Relaxed structures from a DFT study of Pd on As's site in As2Se3 (P21/c)

They can include metastable forms and reference structures, such as a clean host or a free molecule. Learned potentials proposed many of the starting structures, and made any amorphous part.

A periodic cell (As23PdSe36, charge -1), relaxed in r2SCAN+rVV10 with forces of up to 0.19 eV/Å left:
60
Lattice="0 9.9959 0 0.1042 0 12.0943 12.9675 0 0.0064" pbc="T T T"
As 9.118 3.187 0.047
As 8.063 6.728 0.112
As 3.733 6.773 0.087
As 12.366 6.758 0.064
Se 0.025 8.817 1.101
Se 4.416 8.816 1.138
Se 8.717 8.772 1.166
Se 1.995 1.993 1.361
Se 6.245 1.914 1.527
Se 10.587 1.92 1.571
Se 2.188 5.947 1.77
Se 6.534 5.884 1.817
Se 10.89 5.879 1.81
As 5.96 8.007 2.817
As 10.285 7.977 2.833
As 1.608 8.096 2.782
As 0.509 2.88 3.075
As 4.792 2.935 3.224
As 9.489 2.875 3.536
Se 12.967 0.72 3.972
Se 8.558 0.787 4.317
Se 4.117 0.859 4.27
Se 4.545 7 4.53
Se 0.235 7.056 4.51
Se 8.912 6.92 4.553
Se 2.117 3.892 4.673
Se 6.376 3.743 4.863
Se 11.059 3.44 5.21
As 2.534 1.916 5.888
As 7.04 1.719 5.96
Pd 12.745 1.906 6.069
As 5.968 8.202 6.133
As 10.263 8.249 6.128
As 1.601 8.325 6.099
Se 6.607 6.153 7.2
Se 10.986 6.202 7.168
Se 2.24 6.268 7.16
Se 8.479 2.928 7.534
Se 4.023 3.032 7.502
Se 4.467 9.093 7.84
Se 13.021 9.2 7.786
Se 12.942 3.443 7.945
Se 8.745 9.052 7.866
As 3.827 6.995 8.837
As 12.508 7.046 8.847
As 8.19 6.925 8.865
As 7.082 1.974 9.285
As 2.663 2.07 9.275
As 11.397 2.212 9.251
Se 6.481 4.067 10.299
Se 2.288 4.18 10.375
Se 10.679 4.188 10.457
Se 2.453 8.021 10.57
Se 6.788 7.952 10.581
Se 11.074 8.026 10.567
Se 4.303 1.179 10.857
Se 12.909 1.278 10.919
Se 8.658 1.182 10.955
As 4.962 3.166 12.011
As 0.678 3.286 11.979

A periodic cell (As23PdSe36, charge +1), relaxed in r2SCAN+rVV10 with forces of up to 0.17 eV/Å left:
60
Lattice="0 9.9959 0 0.1042 0 12.0943 12.9675 0 0.0064" pbc="T T T"
As 3.848 6.757 0.128
As 12.593 6.812 0.094
As 8.244 6.772 0.165
Se 4.525 8.807 1.175
Se 0.169 8.877 1.207
Se 8.893 8.805 1.268
Se 6.155 1.96 1.507
Se 10.477 2.228 1.512
Se 1.707 2.092 1.606
Se 2.311 5.946 1.833
Se 6.664 5.889 1.818
Se 11.096 5.875 1.762
As 10.581 7.97 2.783
As 1.772 8.069 2.848
As 6.038 7.976 2.859
As 8.891 3.242 3.061
As 4.721 2.978 3.211
As 0.325 3.179 3.323
Se 4.126 0.874 4.212
Se 8.952 1.176 4.418
Se 12.453 1.172 4.368
Se 9.193 6.747 4.534
Se 4.637 6.946 4.563
Se 0.377 7.013 4.553
Se 10.194 4.356 4.812
Se 2.024 3.831 4.922
Se 6.323 3.764 4.886
As 2.61 1.75 5.928
As 7.037 1.729 5.916
Pd 10.752 2.01 5.957
As 6.074 8.122 6.167
As 10.599 8.081 6.242
As 1.753 8.225 6.181
Se 2.401 6.171 7.243
Se 11.23 5.994 7.256
Se 6.726 6.091 7.254
Se 12.524 2.821 7.451
Se 4.068 2.907 7.538
Se 8.536 2.852 7.493
Se 8.97 8.935 7.826
Se 0.152 9.029 7.847
Se 4.609 9.044 7.878
As 8.335 6.858 8.894
As 12.729 6.905 8.942
As 3.972 6.952 8.91
As 7.018 1.833 9.297
As 2.683 1.925 9.279
As 11.278 1.864 9.265
Se 6.442 4.01 10.189
Se 10.654 4.03 10.158
Se 2.119 4.05 10.276
Se 6.96 7.93 10.604
Se 11.241 7.941 10.583
Se 2.578 8.01 10.61
Se 4.296 1.131 10.916
Se 8.518 1.124 11.019
Se 12.886 1.178 10.96
As 4.932 3.198 11.944
As 0.516 3.264 11.946
As 9.16 3.277 11.903

A periodic cell (As23PdSe36, charge +3), relaxed in r2SCAN+rVV10 with forces of up to 0.13 eV/Å left:
60
Lattice="0 9.9959 0 0.1042 0 12.0943 12.9675 0 0.0064" pbc="T T T"
As 3.7 6.802 0.142
As 12.496 6.846 0.101
As 8.101 6.769 0.181
Se 4.317 8.835 1.247
Se 8.735 8.778 1.349
Se 12.881 8.902 1.325
Se 6.323 1.933 1.47
Se 10.606 2.194 1.512
Se 1.879 2.026 1.567
Se 10.984 5.846 1.73
Se 6.481 5.887 1.791
Se 2.137 5.951 1.822
As 10.473 7.93 2.781
As 1.603 8.048 2.88
As 5.872 7.954 2.876
As 8.981 3.215 3.024
As 4.881 2.966 3.182
As 0.47 3.079 3.285
Se 4.307 0.868 4.216
Se 12.546 1.132 4.394
Se 9.034 1.163 4.394
Se 9.12 6.625 4.591
Se 4.487 6.926 4.599
Se 0.242 6.958 4.6
Se 10.345 4.442 4.72
Se 6.476 3.782 4.837
Se 2.156 3.79 4.867
As 2.783 1.733 5.922
As 7.148 1.757 5.917
Pd 10.823 2.051 5.915
As 5.939 8.122 6.175
As 1.609 8.225 6.186
As 10.522 8.055 6.273
Se 6.529 6.109 7.329
Se 2.251 6.197 7.299
Se 8.716 2.924 7.396
Se 12.611 2.877 7.388
Se 11.048 5.977 7.378
Se 4.222 2.969 7.48
Se 8.853 8.941 7.8
Se 12.948 9.053 7.837
Se 4.457 9.088 7.859
As 8.187 6.897 8.919
As 3.829 7.025 8.945
As 12.633 6.949 8.974
As 2.903 1.94 9.248
As 7.186 1.871 9.262
As 11.428 1.988 9.279
Se 6.659 4.036 10.206
Se 10.842 4.112 10.244
Se 2.339 4.04 10.303
Se 6.836 7.976 10.648
Se 11.114 7.953 10.618
Se 2.437 8.098 10.649
Se 4.632 1.121 10.777
Se 0.126 1.188 10.839
Se 8.771 1.138 10.911
As 0.701 3.237 11.941
As 5.108 3.184 11.916
As 9.287 3.272 11.913

A periodic cell (As23PdSe36, charge +3, atomic moments summing to 1.4 μB), relaxed in r2SCAN+rVV10 with forces of up to 0.12 eV/Å left:
60
Lattice="0 9.9959 0 0.1042 0 12.0943 12.9675 0 0.0064" pbc="T T T"
As 3.756 6.795 0.14
As 12.529 6.824 0.1
As 8.157 6.771 0.171
Se 4.416 8.838 1.201
Se 8.843 8.789 1.296
Se 12.891 8.882 1.325
Se 6.28 1.969 1.497
Se 10.531 2.222 1.495
Se 1.814 2.037 1.58
Se 11.021 5.814 1.741
Se 6.563 5.891 1.809
Se 2.197 5.961 1.826
As 10.533 7.915 2.758
As 5.946 7.977 2.858
As 1.66 8.063 2.871
As 8.899 3.225 2.993
As 4.812 2.994 3.191
As 0.442 3.135 3.295
Se 4.257 0.877 4.198
Se 8.986 1.195 4.384
Se 12.495 1.19 4.408
Se 9.131 6.681 4.591
Se 0.313 6.969 4.581
Se 4.549 6.963 4.578
Se 10.258 4.476 4.704
Se 2.119 3.805 4.902
Se 6.4 3.81 4.854
As 2.756 1.734 5.919
As 7.09 1.779 5.905
Pd 10.74 2.099 5.915
As 1.677 8.218 6.184
As 5.992 8.152 6.164
As 10.603 8.08 6.274
Se 11.128 5.984 7.336
Se 6.626 6.134 7.295
Se 2.317 6.189 7.286
Se 12.574 2.769 7.399
Se 8.659 2.924 7.395
Se 4.183 2.96 7.501
Se 8.946 8.96 7.813
Se 13.005 9.022 7.837
Se 4.512 9.083 7.865
As 8.266 6.911 8.907
As 3.889 7.006 8.938
As 12.679 6.915 8.976
As 2.873 1.916 9.254
As 7.07 1.886 9.288
As 11.348 1.896 9.286
Se 6.582 4.073 10.205
Se 10.779 4.068 10.156
Se 2.274 4.007 10.295
Se 11.155 7.928 10.606
Se 6.895 7.973 10.629
Se 2.493 8.079 10.642
Se 4.625 1.141 10.792
Se 12.985 1.167 10.921
Se 8.628 1.144 10.963
As 0.635 3.24 11.94
As 5.061 3.216 11.941
As 9.233 3.29 11.866

A periodic cell (As23PdSe36, charge -3), relaxed in r2SCAN+rVV10 with forces of up to 0.12 eV/Å left:
60
Lattice="0 9.9959 0 0.1042 0 12.0943 12.9675 0 0.0064" pbc="T T T"
As 9.139 3.168 0.024
As 3.751 6.756 0.119
As 12.34 6.75 0.094
As 7.967 6.707 0.152
Se 0.038 8.808 1.114
Se 8.67 8.788 1.147
Se 4.248 8.853 1.148
Se 6.488 1.831 1.337
Se 1.941 1.899 1.348
Se 10.614 1.947 1.569
Se 2.194 5.912 1.811
Se 10.848 5.91 1.835
Se 6.419 5.95 1.809
As 10.227 8.028 2.824
As 1.599 8.067 2.817
As 5.835 8.255 2.864
As 4.901 2.607 3.113
As 0.576 2.784 3.17
As 9.417 2.977 3.487
Se 4.532 0.502 4.11
Se 0.064 0.672 4.131
Se 8.57 0.816 4.267
Se 0.201 7.003 4.524
Se 4.525 7.041 4.539
Se 8.849 7 4.548
Se 2.391 3.66 4.581
Se 6.319 3.688 4.788
Se 10.936 3.552 5.145
As 7.029 1.702 5.902
As 2.329 1.772 6.047
Pd 12.89 2.154 6.115
As 1.552 8.332 6.093
As 10.243 8.262 6.141
As 5.928 8.222 6.156
Se 2.208 6.246 7.128
Se 6.594 6.146 7.189
Se 10.955 6.211 7.181
Se 8.494 2.96 7.451
Se 3.865 3.082 7.556
Se 12.972 9.186 7.788
Se 4.418 9.052 7.875
Se 8.715 9.075 7.877
Se 0.102 3.622 8.025
As 3.774 6.935 8.837
As 8.149 6.945 8.873
As 12.493 7.034 8.862
As 7.163 1.983 9.22
As 11.434 2.364 9.184
As 2.595 2.182 9.367
Se 6.573 4.065 10.26
Se 10.706 4.277 10.471
Se 2.316 4.23 10.583
Se 2.428 7.982 10.574
Se 6.732 7.956 10.582
Se 11.067 8.017 10.594
Se 4.344 1.2 10.817
Se 8.826 1.187 10.82
Se 12.838 1.314 10.891
As 5.115 3.124 11.999
As 0.622 3.258 12.06

A periodic cell (As23PdSe36, charge -2, atomic moments summing to 0.7 μB), relaxed in r2SCAN+rVV10 with forces of up to 0.12 eV/Å left:
60
Lattice="0 9.9959 0 0.1042 0 12.0943 12.9675 0 0.0064" pbc="T T T"
As 9.134 3.191 0.058
As 8.047 6.728 0.127
As 3.723 6.772 0.101
As 12.348 6.751 0.063
Se 4.383 8.835 1.135
Se 12.971 8.82 1.097
Se 8.708 8.785 1.164
Se 2.02 1.959 1.367
Se 6.301 1.901 1.469
Se 10.595 1.906 1.572
Se 6.511 5.918 1.832
Se 10.873 5.883 1.816
Se 2.18 5.952 1.782
As 10.272 7.99 2.84
As 1.582 8.133 2.788
As 5.925 8.06 2.828
As 0.511 2.784 3.115
As 4.808 2.859 3.192
As 9.466 2.916 3.508
Se 0.06 0.606 3.998
Se 4.236 0.785 4.229
Se 8.52 0.804 4.292
Se 4.527 7.023 4.541
Se 0.218 7.058 4.509
Se 8.891 6.939 4.555
Se 2.152 3.79 4.661
Se 6.351 3.735 4.849
Se 11.049 3.344 5.182
As 7.016 1.718 5.948
As 2.512 1.828 5.927
Pd 12.871 1.812 6.143
As 5.955 8.21 6.149
As 10.265 8.25 6.132
As 1.549 8.375 6.097
Se 2.196 6.296 7.144
Se 6.603 6.145 7.193
Se 11.003 6.192 7.157
Se 8.5 2.923 7.506
Se 3.969 3.074 7.517
Se 12.953 9.272 7.74
Se 13.02 3.451 7.946
Se 4.46 9.101 7.86
Se 8.746 9.06 7.871
As 3.796 6.985 8.822
As 12.507 7.064 8.838
As 8.181 6.928 8.856
As 11.436 2.265 9.243
As 7.102 1.997 9.259
As 2.593 2.135 9.279
Se 6.521 4.087 10.296
Se 2.304 4.225 10.435
Se 10.71 4.217 10.486
Se 6.779 7.945 10.581
Se 2.443 8.017 10.569
Se 11.064 8.025 10.565
Se 4.286 1.211 10.821
Se 8.691 1.205 10.92
Se 12.911 1.316 10.938
As 4.997 3.159 11.999
As 0.706 3.3 12.034

A periodic cell (As23PdSe36, atomic moments summing to 0.7 μB), relaxed in r2SCAN+rVV10 with forces of up to 0.14 eV/Å left:
60
Lattice="0 9.9959 0 0.1042 0 12.0943 12.9675 0 0.0064" pbc="T T T"
As 3.83 6.721 0.147
As 12.523 6.777 0.115
As 8.227 6.77 0.156
Se 4.524 8.779 1.16
Se 8.862 8.834 1.194
Se 0.165 8.852 1.152
Se 6.137 1.954 1.507
Se 1.783 2.07 1.486
Se 10.532 2.157 1.48
Se 11.019 5.923 1.829
Se 2.294 5.935 1.861
Se 6.693 5.904 1.859
As 1.731 8.078 2.836
As 10.485 8.055 2.818
As 6.06 8.005 2.858
As 9.028 3.157 3.144
As 4.752 2.954 3.242
As 0.351 2.948 3.289
Se 4.132 0.849 4.222
Se 12.745 0.856 4.272
Se 9.09 1.085 4.495
Se 0.346 7.031 4.556
Se 4.664 6.963 4.567
Se 9.074 7.021 4.558
Se 6.393 3.701 4.888
Se 1.998 3.779 4.885
Se 10.317 4.135 4.909
Pd 11.02 1.967 5.828
As 2.616 1.733 5.934
As 7.1 1.69 5.94
As 1.745 8.239 6.173
As 6.079 8.161 6.18
As 10.478 8.197 6.217
Se 6.745 6.109 7.219
Se 11.148 6.111 7.219
Se 2.406 6.171 7.204
Se 12.617 2.964 7.427
Se 4.083 2.917 7.532
Se 8.383 2.862 7.617
Se 4.591 9.039 7.897
Se 8.919 9.005 7.904
Se 0.23 9.065 7.894
As 3.967 6.928 8.89
As 8.313 6.886 8.893
As 12.679 6.933 8.913
As 11.296 1.961 9.157
As 6.913 1.873 9.327
As 2.645 1.97 9.259
Se 10.645 4.067 10.17
Se 6.345 4.018 10.266
Se 2.116 4.094 10.263
Se 6.907 7.915 10.608
Se 2.573 7.957 10.607
Se 11.217 7.956 10.585
Se 12.862 1.231 10.884
Se 4.18 1.145 10.953
Se 8.517 1.157 10.983
As 0.528 3.283 11.937
As 9.181 3.261 11.926
As 4.842 3.195 12.006

A periodic cell (As23PdSe36, charge +2, atomic moments summing to 0.7 μB), relaxed in r2SCAN+rVV10 with forces of up to 0.14 eV/Å left:
60
Lattice="0 9.9959 0 0.1042 0 12.0943 12.9675 0 0.0064" pbc="T T T"
As 3.849 6.759 0.134
As 12.622 6.797 0.121
As 8.265 6.784 0.169
Se 4.529 8.811 1.176
Se 0.187 8.873 1.213
Se 8.919 8.819 1.266
Se 6.169 1.994 1.502
Se 10.458 2.269 1.524
Se 1.69 2.089 1.617
Se 2.326 5.923 1.839
Se 6.682 5.903 1.821
Se 11.108 5.871 1.781
As 1.789 8.05 2.848
As 10.598 7.978 2.781
As 6.049 7.99 2.858
As 8.839 3.271 3.041
As 4.708 3.002 3.2
As 0.312 3.188 3.325
Se 4.148 0.876 4.19
Se 8.883 1.2 4.393
Se 12.377 1.209 4.393
Se 9.176 6.775 4.533
Se 0.389 6.989 4.552
Se 4.652 6.96 4.564
Se 10.12 4.432 4.797
Se 2.003 3.8 4.946
Se 6.287 3.803 4.883
As 2.661 1.717 5.929
As 6.978 1.756 5.906
Pd 10.639 2.054 5.945
As 6.085 8.137 6.172
As 10.646 8.06 6.248
As 1.77 8.202 6.171
Se 2.426 6.16 7.245
Se 11.204 5.961 7.3
Se 6.74 6.106 7.255
Se 12.476 2.721 7.421
Se 4.091 2.901 7.541
Se 8.521 2.86 7.469
Se 9.027 8.933 7.831
Se 0.155 8.992 7.838
Se 4.61 9.042 7.884
As 8.347 6.867 8.899
As 3.987 6.951 8.92
As 12.757 6.882 8.955
As 7.01 1.807 9.292
As 2.714 1.895 9.28
As 11.243 1.858 9.306
Se 10.661 4.043 10.139
Se 6.466 3.999 10.175
Se 2.119 4.021 10.266
Se 6.978 7.944 10.609
Se 11.261 7.899 10.599
Se 2.58 8.009 10.612
Se 4.345 1.126 10.912
Se 8.549 1.12 11.007
Se 12.861 1.164 10.963
As 4.942 3.212 11.93
As 0.516 3.256 11.942
As 9.14 3.284 11.877

A periodic cell (As23PdSe36, charge -1), relaxed in r2SCAN+rVV10 with forces of up to 0.16 eV/Å left:
60
Lattice="0 9.9959 0 0.1042 0 12.0943 12.9675 0 0.0064" pbc="T T T"
As 3.682 6.731 0.131
As 12.24 6.729 0.077
As 8.102 6.813 0.147
Se 12.937 8.841 1.135
Se 4.335 8.781 1.192
Se 8.698 8.878 1.199
Se 1.911 1.961 1.331
Se 6.354 1.981 1.452
Se 10.717 2.029 1.542
Se 2.126 5.906 1.803
Se 6.566 5.928 1.836
Se 10.765 5.971 1.867
As 1.515 8.039 2.787
As 5.919 8.011 2.849
As 10.29 8.109 2.869
As 0.609 2.928 3.113
As 9.276 3.009 3.24
As 4.996 2.954 3.259
Se 0.06 0.815 4.127
Se 8.634 0.87 4.209
Se 4.433 0.846 4.275
Se 0.178 6.967 4.542
Se 4.567 6.952 4.586
Se 8.883 7.022 4.573
Se 2.228 3.736 4.767
Se 6.549 3.781 4.937
Se 10.812 3.687 4.955
As 11.538 1.599 5.942
As 2.792 1.714 5.901
As 7.269 1.729 5.985
As 1.594 8.165 6.146
As 5.97 8.163 6.194
As 10.299 8.205 6.18
Se 2.227 6.118 7.22
Se 6.655 6.149 7.295
Se 10.909 6.157 7.253
Se 4.176 2.923 7.525
Se 12.798 2.789 7.559
Se 8.8 2.973 7.629
Se 4.43 9.008 7.885
Se 0.111 9.062 7.861
Se 8.785 9.094 7.891
As 3.792 6.905 8.889
As 8.213 6.994 8.949
As 12.443 6.982 8.928
Pd 10.994 2.023 9.063
As 2.743 1.949 9.258
As 7.299 1.998 9.31
Se 2.157 4.073 10.212
Se 6.641 4.072 10.312
Se 10.977 4.462 10.624
Se 2.418 7.969 10.604
Se 6.774 8.011 10.638
Se 11.051 8.098 10.593
Se 12.723 1.228 10.667
Se 9.21 1.349 10.711
Se 4.399 1.176 10.882
As 0.473 3.197 11.799
As 5.029 3.199 11.966
As 9.477 3.398 12.068

A periodic cell (As23PdSe36, charge -1, atomic moments summing to 1.5 μB), relaxed in r2SCAN+rVV10:
60
Lattice="0 9.9959 0 0.1042 0 12.0943 12.9675 0 0.0064" pbc="T T T"
As 8.109 6.785 0.148
As 12.381 6.786 0.129
As 3.737 6.716 0.153
Se 0.089 8.863 1.145
Se 8.731 8.877 1.142
Se 4.402 8.777 1.178
Se 1.926 1.978 1.421
Se 6.281 1.966 1.452
Se 10.651 2.03 1.544
Se 2.189 5.927 1.857
Se 6.602 5.918 1.865
Se 10.88 5.978 1.876
As 1.612 8.071 2.846
As 10.299 8.117 2.837
As 5.975 8.026 2.855
As 4.819 2.944 3.188
As 0.561 2.968 3.169
As 9.198 3.002 3.246
Se 4.28 0.832 4.219
Se 8.553 0.879 4.208
Se 12.991 0.863 4.199
Se 0.213 7.032 4.563
Se 4.588 6.988 4.578
Se 8.926 7.057 4.571
Se 2.199 3.771 4.79
Se 10.724 3.741 4.946
Se 6.367 3.776 4.866
As 2.724 1.738 5.917
As 7.043 1.731 5.907
As 11.504 1.726 6.035
As 1.63 8.22 6.182
As 5.991 8.182 6.198
As 10.323 8.254 6.195
Se 2.26 6.148 7.219
Se 6.699 6.138 7.238
Se 10.955 6.192 7.239
Se 4.13 2.913 7.548
Se 8.548 2.912 7.504
Se 12.874 2.972 7.501
Se 4.475 9.015 7.912
Se 0.154 9.101 7.909
Se 8.776 9.089 7.901
As 3.842 6.892 8.888
As 8.238 6.961 8.921
As 12.501 6.985 8.922
Pd 11.166 2.207 9.141
As 7.222 1.931 9.274
As 2.662 1.953 9.264
Se 6.574 4.018 10.281
Se 2.157 4.086 10.251
Se 10.876 4.342 10.471
Se 9.203 1.345 10.619
Se 2.472 7.943 10.614
Se 6.798 7.968 10.624
Se 11.112 8.045 10.624
Se 4.283 1.16 10.902
Se 12.778 1.26 10.854
As 0.564 3.216 11.929
As 4.981 3.184 11.953
As 9.406 3.328 12.038

A periodic cell (As23PdSe36, charge +1), relaxed in r2SCAN+rVV10 with forces of up to 0.17 eV/Å left:
60
Lattice="0 9.9959 0 0.1042 0 12.0943 12.9675 0 0.0064" pbc="T T T"
As 3.759 6.779 0.167
As 8.021 6.777 0.175
As 12.592 6.529 0.367
Se 0.01 8.785 1.064
Se 8.793 8.807 1.165
Se 4.416 8.857 1.16
Se 1.787 1.96 1.333
Se 6.332 2.04 1.43
Se 10.612 2.127 1.485
Se 6.518 5.962 1.9
Se 10.941 5.855 2.037
Se 2.268 6.024 1.954
As 1.625 8.194 2.822
As 10.341 8.046 2.877
As 5.953 8.094 2.871
As 0.494 2.981 3.143
As 4.956 3.012 3.229
As 9.166 3.061 3.234
Se 12.908 0.848 4.115
Se 8.567 0.892 4.145
Se 4.394 0.897 4.243
Se 8.937 7.045 4.621
Se 0.279 7.105 4.563
Se 4.541 7.082 4.59
Se 2.139 3.757 4.767
Se 10.72 3.711 4.946
Se 6.5 3.812 4.915
As 11.397 1.611 5.891
As 2.766 1.736 5.88
As 7.176 1.724 5.923
As 10.409 8.202 6.22
As 1.637 8.307 6.222
As 5.965 8.265 6.204
Se 11.074 6.09 7.169
Se 2.304 6.195 7.181
Se 6.648 6.216 7.238
Se 12.707 2.757 7.544
Se 4.133 2.96 7.506
Se 8.667 3.01 7.587
Se 4.458 9.054 7.947
Se 8.895 9.075 7.937
Se 0.123 9.009 8.03
As 12.764 6.726 8.774
As 3.851 6.927 8.918
As 8.188 6.994 8.921
Pd 10.879 2.118 9.096
As 2.723 1.961 9.238
As 7.158 2.052 9.267
Se 2.116 4.069 10.22
Se 6.533 4.136 10.26
Se 10.817 4.419 10.287
Se 2.424 7.94 10.63
Se 6.795 8.041 10.639
Se 12.584 1.309 10.675
Se 9.08 1.483 10.723
Se 11.079 7.104 10.672
Se 4.344 1.206 10.886
As 0.48 3.221 11.847
As 4.979 3.242 11.952
As 9.373 3.513 12.077

A periodic cell (As23PdSe36, charge +3), relaxed in r2SCAN+rVV10 with forces of up to 0.18 eV/Å left:
60
Lattice="0 9.9959 0 0.1042 0 12.0943 12.9675 0 0.0064" pbc="T T T"
As 9.201 3.688 0.089
As 3.756 6.784 0.177
As 7.967 6.848 0.187
As 12.566 6.44 0.42
Se 12.953 8.69 1.091
Se 1.689 1.922 1.166
Se 8.782 8.823 1.234
Se 4.33 8.864 1.212
Se 10.638 2.196 1.428
Se 6.406 2.071 1.46
Se 2.279 5.944 1.946
Se 6.485 5.988 1.909
Se 10.849 5.803 2.057
As 1.624 8.082 2.838
As 10.309 7.998 2.927
As 5.906 8.104 2.895
As 0.436 2.894 3.107
As 5.056 3.05 3.249
As 9.345 3.082 3.333
Se 12.911 0.711 4.071
Se 4.544 0.906 4.239
Se 8.778 0.906 4.255
Se 0.27 6.993 4.57
Se 4.539 7.065 4.629
Se 2.113 3.66 4.719
Se 8.882 7.008 4.661
Se 6.664 3.832 4.894
Se 10.993 3.615 5.059
As 11.352 1.349 5.786
As 2.875 1.678 5.841
As 7.21 1.734 5.943
As 10.375 8.146 6.243
As 1.661 8.195 6.18
As 5.937 8.283 6.233
Se 2.295 6.12 7.219
Se 11.02 6.056 7.24
Se 6.626 6.256 7.286
Se 4.257 2.971 7.429
Se 8.532 3.183 7.64
Se 12.645 2.685 7.819
Se 8.907 9.121 7.945
Se 0.132 8.914 7.971
Se 4.391 9.059 7.954
As 12.785 6.666 8.781
As 3.837 6.934 8.946
Pd 10.454 2.285 9.005
As 8.147 7.079 8.967
As 2.959 1.96 9.22
As 6.978 2.184 9.309
Se 12.608 1.513 9.901
Se 2.277 4.068 10.205
Se 6.402 4.262 10.32
Se 10.631 4.612 10.327
Se 2.381 7.913 10.65
Se 11.07 7.084 10.736
Se 6.751 8.135 10.67
Se 8.93 1.637 10.787
Se 4.502 1.187 10.905
As 0.548 3.278 11.685
As 4.969 3.253 12.04

A periodic cell (As23PdSe36, charge -3), relaxed in r2SCAN+rVV10 with forces of up to 0.12 eV/Å left:
60
Lattice="0 9.9959 0 0.1042 0 12.0943 12.9675 0 0.0064" pbc="T T T"
As 8.074 6.796 0.136
As 12.298 6.791 0.136
As 3.606 6.678 0.183
Se 8.662 8.894 1.141
Se 4.319 8.768 1.168
Se 12.857 8.948 1.212
Se 2.21 1.872 1.409
Se 6.302 1.967 1.405
Se 10.661 1.927 1.593
Se 6.563 5.915 1.842
Se 2.028 5.972 1.823
Se 10.773 6.007 1.874
As 5.892 8.021 2.822
As 10.263 8.168 2.836
As 1.416 8.27 2.892
As 0.682 2.671 3.124
As 4.775 2.916 3.107
As 9.277 2.915 3.349
Se 0.184 0.614 4.187
Se 4.307 0.817 4.194
Se 8.52 0.816 4.285
Se 0.14 7.04 4.596
Se 4.507 6.986 4.554
Se 8.862 7.06 4.55
Se 2.241 3.741 4.704
Se 6.351 3.781 4.795
Se 10.791 3.653 5.035
As 2.75 1.755 5.905
As 6.918 1.754 5.884
As 1.558 8.222 6.191
As 5.933 8.159 6.17
As 10.256 8.237 6.178
As 11.526 1.8 6.573
Se 2.223 6.149 7.227
Se 6.619 6.128 7.248
Se 10.834 6.174 7.268
Se 8.48 2.902 7.42
Se 4.171 2.972 7.494
Se 0.178 3.206 7.451
Se 4.429 9.009 7.89
Se 0.07 9.052 7.92
Se 8.685 9.073 7.874
As 3.781 6.902 8.907
As 8.166 6.964 8.929
Pd 11.32 2.516 8.958
As 12.373 6.96 8.958
As 2.666 1.986 9.202
As 7.316 1.948 9.29
Se 6.642 4.021 10.297
Se 2.285 4.101 10.265
Se 9.487 1.495 10.414
Se 2.393 7.951 10.614
Se 6.734 7.983 10.63
Se 11.034 8.1 10.63
Se 4.355 1.144 10.795
Se 0.101 1.181 10.766
Se 11.18 4.448 10.759
As 0.722 3.048 11.939
As 4.974 3.157 11.903
As 9.547 3.317 12.053

A periodic cell (As23PdSe36, charge -2, atomic moments summing to 0.7 μB), relaxed in r2SCAN+rVV10 with forces of up to 0.13 eV/Å left:
60
Lattice="0 9.9959 0 0.1042 0 12.0943 12.9675 0 0.0064" pbc="T T T"
As 8.084 6.801 0.134
As 12.286 6.756 0.113
As 3.63 6.699 0.169
Se 4.341 8.772 1.165
Se 8.672 8.888 1.151
Se 12.874 8.898 1.192
Se 2.058 1.895 1.37
Se 6.317 1.956 1.436
Se 10.668 1.954 1.584
Se 6.562 5.915 1.831
Se 2.07 5.968 1.836
Se 10.767 5.996 1.865
As 5.904 8.013 2.83
As 10.26 8.143 2.844
As 1.47 8.203 2.851
As 0.605 2.733 3.141
As 4.835 2.939 3.141
As 9.296 2.946 3.34
Se 0.132 0.662 4.19
Se 4.325 0.838 4.205
Se 8.578 0.845 4.303
Se 0.167 7.034 4.569
Se 4.517 6.975 4.556
Se 8.868 7.055 4.564
Se 2.217 3.727 4.723
Se 6.383 3.788 4.814
Se 10.83 3.643 5.035
As 2.76 1.738 5.899
As 6.998 1.756 5.911
As 1.59 8.209 6.171
As 5.93 8.171 6.17
As 10.267 8.235 6.18
As 11.575 1.732 6.432
Se 2.243 6.138 7.212
Se 6.612 6.137 7.241
Se 10.874 6.178 7.248
Se 4.181 2.952 7.5
Se 8.463 2.991 7.458
Se 0.106 3.119 7.512
Se 4.423 9.029 7.885
Se 0.112 9.068 7.902
Se 8.704 9.085 7.871
As 3.793 6.918 8.895
As 8.165 6.976 8.914
As 12.413 6.98 8.932
Pd 11.291 2.403 9.035
As 2.741 1.969 9.231
As 7.275 1.972 9.292
Se 6.621 4.038 10.316
Se 2.27 4.088 10.261
Se 9.375 1.434 10.494
Se 2.401 7.949 10.608
Se 6.745 7.981 10.626
Se 11.057 8.097 10.613
Se 12.916 1.248 10.726
Se 11.084 4.427 10.713
Se 4.385 1.145 10.838
As 0.658 3.146 11.914
As 4.997 3.163 11.945
As 9.491 3.309 12.064
